Cl4 K1 Tl1 [I4₁/a]; r2SCAN; volume 30.4 Å³ per atom [lab value: volume = 30.33 Å³/atom (diffraction)]
B4P2AsSb [R3m]; r2SCAN+D4; volume 13.6 Å³ per atom
Bi2 Ca1 In2 [P6₃/mmc]; PBEsol; volume 33.6 Å³ per atom
Ag3 Cu4 Hf4 Pd1 [I4mm]; MACE-MPA-0 (machine-learned potential); volume 16.8 Å³ per atom
Pd1 Ti1 Zr1 [P4/nmm]; PBEsol; volume 17.5 Å³ per atom
Al3 Cu7 [C2/m]; EAM (force field); volume 12.2 Å³ per atom
NbW4Mo [Cmm2]; r2SCAN; volume 16.1 Å³ per atom
O2 Ta1 [P2₁/c]; r2SCAN+D3(BJ)-ATM; volume 11.6 Å³ per atom [lab value: O2 Ta1 (I41/a): volume = 11.31 Å³/atom (diffraction)]
Ir3 Ni1 Zr2 [R-3m]; PBEsol; volume 15.7 Å³ per atom
Cu1 Pd2 Pt3 Rh3 Ti3 [P-1]; HSE06; volume 14.2 Å³ per atom
As3 Fe2 P5 Si8 [P1]; PBEsol; volume 16.4 Å³ per atom
Mg2AlIn3Te8 [C2]; PET-OMAD-S (machine-learned potential); volume 33.6 Å³ per atom
Ge3SSe5 [P31m]; vdW-DF3-opt1; volume 21.8 Å³ per atom
TaAl6 [I4/mmm]; MACE-MPA-0 (machine-learned potential); volume 16.5 Å³ per atom
Sr3FeSn2O9 [P-3m1]; PBEsol; volume 12.7 Å³ per atom
Bi1 Ga1 O6 Te1 [P312]; PBEsol; volume 12.9 Å³ per atom